Compound	Symmetry	System	Method	Remark	Volume [Å³ per atom]	experiment
orthorhombic Na3BrI2	Imm2, orthorhombic	-	PBEsol	-	40.8	-
hexagonal palladium sulfide	P63/mmc, hexagonal	-	SCAN	-	16.2	PdS (P42/m): volume 17.07 Å³/atom (diffraction)
monoclinic germanium dioxide	C2/m, monoclinic	-	MACE-MPA-0 (machine-learned potential)	-	10.3	GeO2 (P42/mnm): volume 9.26 Å³/atom (diffraction)
cubic calcium metasilicate perovskite	Pm-3m, cubic	(001) plane strained biaxially by -0.75%	PBEsol	-	9.0	unstrained CaSiO3 (P-1): volume 13.26 Å³/atom (diffraction)
orthorhombic Pd3Rh3ScY5	Imm2, orthorhombic	-	r2SCAN+SOC	-	20.1	-
Ti3NbC2N2	R-3m	at 12 GPa	GFN1-xTB (tight binding)	-	8.7	-
MgPtPd2	P4/mmm	-	PET-OMat-S (machine-learned potential)	-	15.6	-
tetragonal RuNiSmGe2	I-4m2, tetragonal	-	MACE-MPA-0 (machine-learned potential)	-	17.4	-
vacancy-ordered double perovskite rubidium hexabromotellurate	Fm-3m, cubic	-	r2SCAN	-	35.6	-
MnAl6	Cmcm	-0.8% uniaxial strain along [010]	HSE06	-	14.9	-
MgPbZnSe3	P3m1	-	TM	doubtful: the cell isn't fully relaxed	22.2	-
cubic Cu3La3Sb4	I-43d, cubic	-	MS-PBEl	-	23.6	-
RhCo2Ru2Al5	P4/mmm	-	PBEsol	-	12.4	-
HfPtGe	Pnma	-	HSE12s	-	16.7	-
Pb3ZnS2Te2	P3m1	-	SevenNet-0 (machine-learned potential)	-	36.5	-
trigonal Sc4SrPbO8	P-31m, trigonal	-	MACE-MPA-0 (machine-learned potential)	-	17.0	-
trigonal Mo2SSe3	P3m1, trigonal	(0001) plane strained biaxially by -3%	PET-OMat-S+D3(BJ) (machine-learned potential)	-	18.3	-
C5H4Br2OS2	C2/c	-	HSE06+D3(BJ)	-	14.8	volume 15.00 Å³/atom (100 K, diffraction)
BeCd5Se6	P3m1	-	HSE06	-	27.1	-
rhombohedral C3H12GaN	R3m, rhombohedral	-	PET-MAD-S 1.6+D3(BJ) (machine-learned potential)	-	9.6	volume 9.78 Å³/atom (150 K, diffraction)
orthorhombic sodium monouranate	Cmmm, orthorhombic	-	revPBE0	-	16.9	Na2UO4 (Pccn): volume 14.49 Å³/atom (diffraction)
monoclinic RhNiCo8Ir2	C2, monoclinic	-	PBEsol	-	11.4	-
rhombohedral BaBiO3	R-3	-2% uniaxial strain along [0001]	SCAN+rVV10	-	16.3	unstrained BaBiO3 (R-3): volume 16.58 Å³/atom (diffraction)
monoclinic Cr2Cu2Ca2TeS5	Pm, monoclinic	-	HSE06	-	19.5	-